Computed values

zinc-blende magnesium telluride (+1% biaxial strain in the (110) plane, other dimensions held) was studied in PET-MAD-S 1.6 (machine-learned potential), where its energy relative to the unstrained cell equals 1.696 meV/atom and its mean in-plane stress, positive in tension equals 0.774 GPa. Within r2SCAN, InB2P2Sb [P3m1, No. 156] is found to have a theoretical band gap of 0.0 eV. Within HISS, CaPdAg [Imma, No. 74] is found to have a theoretical band gap of 0.0 eV. ordered Cd0.5Zn0.5Te [P-4m2, No. 115] (+1% uniaxial strain along [110]) was studied in AM05, where its hole mass (harmonic mean over directions) equals 0.175 m_e. AuRhS2 [P2/c] (on the lattice of AuCoS2) was studied in PET-OMat-S (machine-learned potential), where its bulk modulus equals 162 GPa. Within HISS, C24H16 [P21] (at 8 GPa) is found to have a mean electron mass of 1.02 electron masses. Within MS-PBEl, MoPt2S6 [C2/m] is found to have a theoretical band gap of 0.0 eV. TiV3In2C2 [P3m1, No. 156] was studied in SevenNet-0 (machine-learned potential) (remark: without LO-TO splitting), where its top optical phonon equals 528 cm⁻¹. Mg3LiAg2 [P4/mmm, No. 123] was studied in HSE06 (remark: doubtful: it includes the strain energy of another functional's geometry), where its energy of formation equals -0.2 eV per atom. Within HSE06, BiNbO4 [Cmc21] (+1% uniaxial strain along [100]) is found to have a volume of 14 Å³ per atom. Measurements on unstrained BiNbO4 (P-1) find a volume of 13.55 Å³/atom (diffraction). Within rev-vdW-DF2, pyrite-type ruthenium disulfide [Pa-3, No. 205] is found to have a volume of 15 Å³ per atom. As measured, it has a volume of 14.72 Å³/atom (diffraction). Co4Al3Si [P4/mmm, No. 123] (at 10 GPa) was studied in r2SCAN, where its volume equals 11 Å³ per atom. Rb2NaCoH6 [P-3m1, No. 164] was studied in HSE06+BSE, where its median energy of the optical transitions equals 6.935 eV. Sn3PbTe4 [Pm-3m, No. 221] (at 6 GPa) was studied in r2SCAN, where its lattice constant a equals 6.182 Å, its density equals 7.547 g/cm³, its mean distance to the nearest neighbour equals 3.091 Å, its shortest distance from Sn to its first shell of neighbours equals 3.091 Å, its longest distance from Sn to its first shell of neighbours equals 3.091 Å and its change in volume equals -10.49 %. Within r2SCAN, Al2Ni [I4_1/amd, No. 141] is found to have a density of 4.488 g/cm³, a mean distance to the nearest neighbour of 2.477 Å, a lattice constant a of 2.757 Å, a lattice constant c of 21.94 Å and a mean distance from the Ni site to its 12 nearest neighbours of 2.571 Å. VO2 (vanadium dioxide) [Fm-3m, No. 225] was studied in RPA@r2SCAN, where its energy of formation equals -2.2 eV per atom. As measured, V2O4 (P21/c) has a formation enthalpy of -344 kcal/mol (298 K). Within HSE06, WZnGa2 [I-4m2] (remark: doubtful: it includes the strain energy of another functional's geometry) is found to have an energy of formation of 0.0 eV per atom. Within SevenNet-l3i5 (machine-learned potential), PdCo4 [C2/m, No. 12] is found to have a volume of 12 Å³ per atom. Within rVV10, CH3Cl [P21/c] is found to have a density of 1.385 g/cm³, a mean distance to the nearest neighbour of 1.236 Å, a lattice constant a of 4.122 Å, a lattice constant b of 8.562 Å, a lattice constant c of 7.273 Å and a β of the conventional cell of 109.4 °. Ni5Au2Sn [I4/mmm, No. 139] was studied in r2SCAN, where its density of states within about 0.2 eV of the Fermi level equals 0.866 states/eV per atom. Within HSE06, KScS2 [C2, No. 5] (on the lattice of KAlS2) (remark: doubtful) is found to have a hole mass (harmonic mean over directions) of 1.937 m_e. SnBe3S3Se [Pmm2, No. 25] was studied in PET-OMat-S (machine-learned potential), where its lowest optical phonon at the zone centre (negative if imaginary) equals 35.69 cm⁻¹. α-ThSi2-type lanthanum disilicide was studied in PBEsol, where its volume equals 21 Å³ per atom. LaYFe2CGe2 [Cm, No. 8] was studied in optB88-vdW (remark: doubtful: it includes the strain energy of another functional's geometry), where its energy of formation equals -0.6 eV per atom.